First-principles data

Calculations on MoW₂Nb [F-43m] with MACE-MPA-0 (machine-learned potential) (remark: without LO-TO splitting) yield a highest-frequency Γ mode without LO–TO splitting of 241 cm-1.
Calculations on CuAg₅ [Cm] with MEAM (force field) (remark: without LO-TO splitting) yield a highest-frequency Γ mode without LO–TO splitting of 173 cm-1.
With SevenNet-l3i5 (machine-learned potential), we obtain for Ru2CoNiAl4 [I4/mmm] (remark: without LO-TO splitting) a highest-frequency Γ mode without LO–TO splitting of 334 cm-1.
With PET-OMat-S (machine-learned potential), we obtain for BaCo2Ga5 [Immm] (remark: without LO-TO splitting) a highest-frequency Γ mode without LO–TO splitting of 311 cm-1.
Calculations on CuSbTe [Pnma] with DFT-PBEsol (remark: without LO-TO splitting) yield a highest-frequency Γ mode without LO–TO splitting of 201 cm-1.
Calculations on Zn₆Cu₆Mg [P6/mmm] with PET-MAD-S 1.6 (machine-learned potential) (remark: without LO-TO splitting) yield a highest-frequency Γ mode without LO–TO splitting of 313 cm-1.
With DFT-PBEsol, we obtain for Al₃Mo₂V₂ [R-3m] (remark: without LO-TO splitting) a highest-frequency Γ mode without LO–TO splitting of 370 cm-1.
With DFT-PBEsol, we obtain for Hf5RhSb2 [I4/mcm] (remark: without LO-TO splitting) a highest-frequency Γ mode without LO–TO splitting of 239 cm-1.
With PET-MAD-S 1.6 (machine-learned potential), we obtain for Ga₃NPSb [P3m1] (remark: without LO-TO splitting) a highest-frequency Γ mode without LO–TO splitting of 572 cm-1.
With PET-OMat-S (machine-learned potential), we obtain for BaAu2Ga2 [I4/mmm] (remark: without LO-TO splitting) a highest-frequency Γ mode without LO–TO splitting of 148 cm-1.
Calculations on MoFeRhNi [I-4m2] with DFT-PBEsol (remark: without LO-TO splitting) yield a highest-frequency Γ mode without LO–TO splitting of 261 cm-1.
Calculations on Al₂CuAsSe₂ [I-4m2] with PET-OMat-S (machine-learned potential) (remark: without LO-TO splitting) yield a highest-frequency Γ mode without LO–TO splitting of 382 cm-1.
With DFT-PBEsol, we obtain for SrMg2F6 [P-31m] (remark: without LO-TO splitting) a highest-frequency Γ mode without LO–TO splitting of 461 cm-1.
Calculations on MoSnO₄ [I4₁md] with PET-OMat-S (machine-learned potential) (remark: not the ground state; without LO-TO splitting) yield a highest-frequency Γ mode without LO–TO splitting of 694 cm-1. In experiments on MoSnO4 (P213), the highest zone-centre phonon is 911 cm⁻¹ (nanostructure, Raman).
With DFT-PBEsol, we obtain for Zn₃HfMg₂ [P4/mmm] (remark: without LO-TO splitting) a highest-frequency Γ mode without LO–TO splitting of 238 cm-1.
Calculations on Mn2Fe2Co3 [I4/mmm] with MEAM (force field) (remark: without LO-TO splitting) yield a highest-frequency Γ mode without LO–TO splitting of 266 cm-1.
Calculations on Co₂SrGeP [I4mm] with PET-OMat-S (machine-learned potential) (remark: without LO-TO splitting) yield a highest-frequency Γ mode without LO–TO splitting of 377 cm-1.
With PET-OMat-S (machine-learned potential), we obtain for Y6AlTe2 [P-62m] (remark: without LO-TO splitting) a highest-frequency Γ mode without LO–TO splitting of 297 cm-1.
Calculations on ordered Ta₀.₅Nb₀.₅C [I4₁/amd] with PET-OMAD-S (machine-learned potential) (remark: without LO-TO splitting) yield a highest-frequency Γ mode without LO–TO splitting of 612 cm-1.
With PET-OMAD-S+D3(BJ) (machine-learned potential), we obtain for In3Ga2P2Sb3 [R3m] (remark: without LO-TO splitting) a highest-frequency Γ mode without LO–TO splitting of 323 cm-1.
With EAM (force field), we obtain for Al₅CuNi₂Ti₂ [P4/mbm] (remark: without LO-TO splitting) a highest-frequency Γ mode without LO–TO splitting of 331 cm-1.
Calculations on Ni₄SrP₂ [Cmmm] with DFT-PBEsol (remark: without LO-TO splitting) yield a highest-frequency Γ mode without LO–TO splitting of 408 cm-1.
Calculations on Ni₂PdPt [R3m] with EAM (force field) (remark: without LO-TO splitting) yield a highest-frequency Γ mode without LO–TO splitting of 260 cm-1.
Calculations on Fe₃Si₄ [C2/m] with DFT-PBEsol (remark: without LO-TO splitting) yield a highest-frequency Γ mode without LO–TO splitting of 441 cm-1.
With DFT-PBEsol, we obtain for Ga₂CuNi₃Zr₂ [P3m1] (remark: without LO-TO splitting) a highest-frequency Γ mode without LO–TO splitting of 249 cm-1.
Calculations on PdPtFe₃Mn [Pmm2] with DFT-PBEsol (remark: doubtful; without LO-TO splitting) yield a highest-frequency Γ mode without LO–TO splitting of 252 cm-1.
With PET-OMat-S (machine-learned potential), we obtain for Rh₆Fe₂B [Fm-3m] (remark: without LO-TO splitting) a highest-frequency Γ mode without LO–TO splitting of 636 cm-1.
With MACE-MPA-0+D3(BJ) (machine-learned potential), we obtain for TaS₂H [R3m] (remark: without LO-TO splitting) a highest-frequency Γ mode without LO–TO splitting of 1460 cm-1.
Calculations on Pd5Sn [C2/m] with DFT-PBEsol (remark: without LO-TO splitting) yield a highest-frequency Γ mode without LO–TO splitting of 215 cm-1.
Calculations on AlCo₂Mo [P4/mmm] with DFT-PBEsol (remark: without LO-TO splitting) yield a highest-frequency Γ mode without LO–TO splitting of 355 cm-1.
With MACE-MPA-0 (machine-learned potential), we obtain for ordered Sr₀.₅Ca₀.₅NbO₃ [I-42m] (remark: without LO-TO splitting) a highest-frequency Γ mode without LO–TO splitting of 656 cm-1.
Calculations on Cr₄W [I4/m] with MACE-MPA-0 (machine-learned potential) (remark: without LO-TO splitting) yield a highest-frequency Γ mode without LO–TO splitting of 314 cm-1.